First-principles data

r²SCAN predicts that Ge-site Fe in Cr₃Ge (space group Pm3̄n) (1 out of 8) has an a of 4.543 Å, an average distance from the dopant site to its 12 nearest neighbors of 2.518 Å and a volumetric strain based on volume per atom of -0.237 %.

r²SCAN predicts that Ba₂CaSnSe₄ (space group P2/m) has an a of 7.722 Å, a unit cell dimension b of 4.471 Å and a unit-cell edge length c of 7.780 Å.

Measurements on Ni2B (I4/mcm) find a = 4.989, c = 4.246 Å (CuAl2 type, X-ray powder diffraction) and a density of 7.9 g/cm³ (CuAl2 type). r²SCAN predicts that Ni₂B (dinickel boride) (space group I4/mcm) has an a of 4.924 Å, a unit-cell edge length c of 4.221 Å, a mass density of 8.322 g/cm3, a mean nearest-neighbour distance of 2.111 Å and an average distance d_avg from B to the 10 nearest atoms of 2.112 Å.

Measurements on NbRh (P4/mmm) find a = 2.842, c = 3.809 Å (diffraction). r²SCAN gives NbRh (space group P4/mmm) an a of 2.850 Å and a unit-cell edge length c of 3.850 Å.

r²SCAN predicts that Ti-site vanadium (site 1 of 2) in Ti₂AlC (space group R3m) (1 out of 14) has an a of 3.038 Å, a unit-cell edge length c of 20.57 Å, an average distance from the dopant site to its 3 nearest neighbors of 2.018 Å and a volumetric strain based on volume per atom of -1.172 %.

r²SCAN gives Pd-site Ni (site 2 of 3) in Pd₃Bi₂S₂ (space group C2/m) (1 out of 12) an a of 11.83 Å, a unit cell dimension b of 8.401 Å, a unit-cell edge length c of 8.276 Å, an average distance from the dopant site to its 2 nearest neighbors of 2.175 Å and a volumetric strain based on volume per atom of -1.010 %.

r²SCAN gives C-site O (site 1 of 6) in TiHf₄NbC₆ (space group P3m1) (1 out of 24) an a of 3.228 Å, a unit-cell edge length c of 15.78 Å, an average distance from the dopant site to its 6 nearest neighbors of 2.352 Å and a volumetric strain based on volume per atom of -0.218 %.

r²SCAN gives S substituting for Br (4-fold site) in TlSnBr3 (space group Cmcm) (1 in 18) an a of 4.492 Å, a unit cell dimension b of 13.83 Å, a unit-cell edge length c of 10.84 Å, an average distance from the dopant site to its 4 nearest neighbors of 2.848 Å and a volumetric strain based on volume per atom of -1.254 %.

r²SCAN predicts that GeSi3C3Sn (space group P3m1) has an a of 3.382 Å and a unit-cell edge length c of 22.74 Å.

HSE06 gives Nb-site Na in fergusonite yttrium niobate (space group C2/c) (1 out of 4) an a of 7.713 Å, a unit cell dimension b of 11.18 Å, a unit-cell edge length c of 5.388 Å, an average distance from the dopant site to its 4 nearest neighbors of 2.231 Å and a volumetric strain based on volume per atom of 4.118 %.

r²SCAN gives Ge-site P (next to 4 Ge) in GeSi₂ (space group P3̄m1) (1 out of 16) an a of 3.878 Å, a unit-cell edge length c of 19.26 Å, an average distance from the dopant site to its 4 nearest neighbors of 2.412 Å and a volumetric strain based on volume per atom of -0.290 %.

r²SCAN predicts that MgRhF₆ (space group R3̄) has an a of 4.997 Å and a unit-cell edge length c of 13.55 Å.

r²SCAN predicts that Cd substituting for Ga (4-fold site) in Ga3S4 (space group I41/amd) (1 in 12) has an a of 7.236 Å, a unit-cell edge length c of 10.34 Å, an average distance from the dopant site to its 4 nearest neighbors of 2.484 Å and a volumetric strain based on volume per atom of 1.496 %.

r²SCAN gives FePt4Ni3 (space group I4/mmm) an a of 3.840 Å and a unit-cell edge length c of 14.44 Å.

In experiments on HfPtGe (Pnma), a = 6.603, b = 3.95, c = 7.617 Å (quoted from experiment, on the paper's own axes). r²SCAN predicts that HfPtGe (space group Pnma) has an a of 6.636 Å, a unit cell dimension b of 3.962 Å, a unit-cell edge length c of 7.663 Å, a mass density of 14.71 g/cm3, a mean nearest-neighbour distance of 2.590 Å and a separation of the closest pair of atoms of 2.508 Å.

r²SCAN predicts that Hf-site Rh in cubic hafnium(IV) nitride (1 out of 12) has an a of 6.757 Å and a volumetric strain based on volume per atom of 2.013 %.

r²SCAN predicts that Mg-site Sb in RbMgCl₃ (rubidium magnesium chloride) (space group Pm3̄m) (1 out of 7) has an a of 5.090 Å, an average distance from the dopant site to its 6 nearest neighbors of 2.763 Å and a volumetric strain based on volume per atom of 5.131 %.

r²SCAN gives Hf-site Zr in ordered Hf₀.₅Ti₀.₅Al (space group P4/mmm) (1 out of 8) an a of 4.100 Å, a unit-cell edge length c of 4.142 Å, an average distance from the dopant site to its 12 nearest neighbors of 2.919 Å and a volumetric strain based on volume per atom of 0.234 %.

r²SCAN gives La₂Co₅B₄ (space group Fmmm) an a of 5.163 Å, a unit cell dimension b of 9.616 Å and a unit-cell edge length c of 10.60 Å.

As measured, CsAuI4O12 (C2) has a = 13.775, b = 5.589, c = 8.482 Å (single crystal, 293 K, single-crystal X-ray diffraction, on the paper's own axes). GGA-PBEsol gives CsAuI₄O₁₂ (space group C2) an a of 13.71 Å, a unit cell dimension b of 5.746 Å and a unit-cell edge length c of 8.179 Å.

HSE06 predicts that Cs₂PdS₂ (space group Cmc2₁) has an a of 3.711 Å, a unit cell dimension b of 12.71 Å, a unit-cell edge length c of 12.85 Å, a mass density of 4.782 g/cm3, a mean nearest-neighbour distance of 2.827 Å and a separation of the closest pair of atoms of 2.393 Å.

r²SCAN gives Zr-site Sc in ZrV₂Ga₄ (space group I4/mmm) (1 out of 4) an a of 6.437 Å, a unit-cell edge length c of 5.156 Å, an average distance from the dopant site to its 4 nearest neighbors of 2.739 Å and a volumetric strain based on volume per atom of 0.068 %.

r²SCAN gives Sc-site vanadium (next to 2 C and 1 N) in Sc₄CNSe₂ (space group P2/m) (1 out of 16) an a of 5.987 Å, a unit cell dimension b of 3.454 Å, a unit-cell edge length c of 6.373 Å, an average distance from the dopant site to its 3 nearest neighbors of 2.276 Å and a volumetric strain based on volume per atom of -1.087 %.

r²SCAN gives In2Al2PSb3 (space group P1) an a of 4.384 Å, a unit cell dimension b of 7.565 Å and a unit-cell edge length c of 7.596 Å.